DFT results

DFT-PBEsol gives cubic MoAg6 in Fm-3m, #225 (-1.5% uniaxial deformation along [111], cell otherwise fixed) a mean nearest-neighbour distance of 2.818 Å, a shortest Ag–neighbor distance in the first coordination shell of 2.818 Å and a distance from Ag to its farthest first-shell neighbor of 2.846 Å.
DFT (LDA) predicts that WS2 in P42/mnm has a D(E) averaged from about 0.2 eV below to about 0.2 eV above E_F of 0.537 states/eV per atom.
GFN1-xTB (tight binding) gives wurtzite InAs in P63mc an elastic constant C44 of 11.08 GPa, a Poisson's ratio ν_H in the Hill approximation of 0.375, a hardness (Vickers, empirical estimate) of 2.187 GPa, a polycrystalline longitudinal elastic wave velocity v_l of 3.599 km/s, a transverse elastic wave velocity in the polycrystal of 1.608 km/s and a θ_D^el of 177.6 K. In experiments on InAs (F-43m), the Poisson's ratio is 0.3, the longitudinal speed of sound is 4.35 km/s and the transverse speed of sound is 2.35 km/s. In experiments on InAs (sphalerite, F-43m), the Debye temperature is 249 K. In experiments on InAs (zinc blende, F-43m), the microindentation hardness is 330 kgf/mm² (20 g load, PMT-3 microhardness tester).
DFT-PBEsol gives Ba3ZrTi2O9 in Cmm2 (+1.6% biaxial strain in the (100) plane) a lattice parameter a of 5.647 Å, a cell parameter along the b axis of 17.37 Å, a unit-cell edge length c of 4.225 Å, a theoretical density of 5.953 g/cm^3, a mean nearest-neighbour distance of 2.118 Å and a shortest Ba–neighbor distance in the first coordination shell of 2.813 Å.
SevenNet-l3i5 (machine-learned potential) predicts that Pb2AlNbO6 in Pmm2 has a volume per atom of 12.8 Å3/atom.
DFT (LDA) predicts that rhombohedral potassium yttrium tetrafluoride (KYF4) in R-3m, #166 has a volume per atom of 14.6 Å3/atom. When KYF4 (P32) is measured, the volume is 15.83 Å³/atom (293 K, diffraction).
GW (G0W0@PBE) gives hexagonal MoSSe in P-6m2, #187 a computed minimum direct band gap of 1.288 eV.
DFT-PBE gives baddeleyite-type hafnium oxide ((001) biaxial strain, ε = +1.5%) a distance from Hf to its farthest first-shell neighbor of 2.286 Å and a relative change in the (001) interplanar spacing of -1.266 %.
DFT-HSE06 predicts that orthorhombic SbNbTe4 in Cmmm, #65 has a computed energy gap of 0.00 eV.
r2SCAN+D3(BJ) predicts that hexagonal molybdenum mononitride (MoN) in P63/mmc, #194 has a volume per atom of 9.9 Å3/atom. Experimentally, MoN (P63mc) has a volume of 10.01 Å³/atom (diffraction).
vdW-DF-cx predicts that hexagonal MoZrSe4 in P-6m2, #187 has a heat of formation of -0.93 eV per atom.
DFT-PBE predicts that cubic Ti2MnPd20C6 in Fm-3m, #225 has a total magnetic moment per atom of 0.15 Bohr magnetons per atom.